DFT results

Compound	Space group	System	Method	Remark	Calculated band gap E_g [eV]	observed
BaCo2Ge	P63/mmc	-	LDA	-	0.00	-
RuAuP	F-43m	-	r²SCAN	-	0.00	-
Al3As4In3P2	P3m1, no. 156	+1.5% biaxial strain in the (0001) plane, other dimensions held	HSE06	-	1.25	-
InAl5P3Sb3	P3m1	-1.6% biaxial strain in the (0001) plane	HSE06	doubtful	0.21	-
chromium(VI) fluoride	R-3, no. 148	+1.5% biaxial strain in the (11-20) plane	HSE06	-	3.39	-
Ag2MgSiO4	I-4	at 8 GPa	WC	-	0.70	-
CsLaPbF6	P3	P3 order with 60% unlike pairs	HSE06	-	6.66	-
Ni2Pd9Se	P4/mmm, no. 123	-	r²SCAN	-	0.00	-
As3SbSe6	P21/m, no. 11	-	HSE06+D3(BJ)	-	0.92	-
Al2MoRh3	P4/mmm, no. 123	+1.5% uniaxial strain along [001], other dimensions held	PBEsol	-	0.00	-
FeSn2C6P6	P-31m	-	HSE06	-	1.25	-
Bi2GeTe4	R3m, no. 160	R3m order with 30% unlike pairs	HSE06	-	0.35	Bi2GeTe4 (R-3m): band gap = 0.2 eV
perovskite potassium metatantalate	-	-0.5% biaxial strain in the (110) plane	HSEsol	-	3.41	KTaO3 (Pm-3m): band gap = 3.5 eV (n-type)
Y6Ru4ZnCd	P4/mmm	-0.75% uniaxial strain along [001]	optPBE-vdW	-	0.00	-
Cr2MnSe6Si	R3, no. 146	-2% biaxial strain in the (0001) plane	PBEsol	-	0.00	-
rock-salt CaO	Fm-3m	-1.2% biaxial strain in the (110) plane	HLE17	-	4.48	unstrained CaO (NaCl type, Fm-3m): band gap = 7.0 eV (approximate value)
ordered Sc0.5Al0.5N	Pca21, no. 29	-	PBE0	-	3.62	-
germanium(IV) selenide	Fdd2, no. 43	+5.4% shear strain between [100] and [010]	HSE06	-	2.46	unstrained GeSe2 (amorphous): optical gap = 2.18 eV (298 K, Tauc gap)
Hf4N4Zr	I4/m, no. 87	-0.5% biaxial strain in the (001) plane	HSE06	-	0.00	-
Cr2AgSe4	Fd-3m	spins tetrahedral	HSE06	-	0.00	-
La2LuO6Y	P-3m1, no. 164	-	r²SCAN	-	2.44	-
Ba2GaAgO4	P4/mmm	on the lattice of Ba2ScAgO4	mBJ	-	2.25	-
NaYbSe2	P63/mmc	-	PBE0	4f levels left out	3.39	NaYbSe2 (R-3m): band gap = 1.9 eV (optical absorption)
ilmenite-type cadmium metastannate	-	+2.4% uniaxial strain along [1-100], other dimensions held	HSE06	-	2.65	unstrained CdSnO3 (ilmenite, R-3): band gap = 3.07 eV